crystal & symmetry & theory & remark & total (electronic + ionic) dielectric constant & experiment \\
\hline
2H-SnS$_{2}$ & No. 164 & revPBE & it relaxed far from the starting structure & 9.9 & static permittivity = 17.8 (in the basal plane) \\
antifluorite Mg2Sn & Fm-3m & r2SCAN+D3 & - & 21.2 & static permittivity = 23.75 \\
chalcopyrite GaAgS$_{2}$ & No. 122 & B3LYP & - & 9.2 & static permittivity = 8.41 (average over crystal directions) \\
santarosaite (copper metaborate) & - & DFT (PBE) & - & 7.9 & static permittivity = 5.3 (tetragonal, ceramic, 293 K, terahertz time domain spectroscopy) \\
ZnCa$_{2}$Si$_{2}$O$_{7}$ & No. 113 & DFT (r2SCAN) & - & 10.8 & static permittivity = 11 (polycrystal, microwave measurement) \\
NbGdBa$_{2}$O$_{6}$ double perovskite & No. 87 & DFT (PBE) & - & 61.2 & static permittivity = 40 (Hakki-Coleman resonator) \\
GaAs & - & HSEsol & - & 12.7 & static permittivity = 13.2 (zincblende, 300 K) \\
h-InYO$_{3}$ & - & HSEsol & - & 12.1 & static permittivity = 10 (hexagonal, 298 K, impedance analysis) \\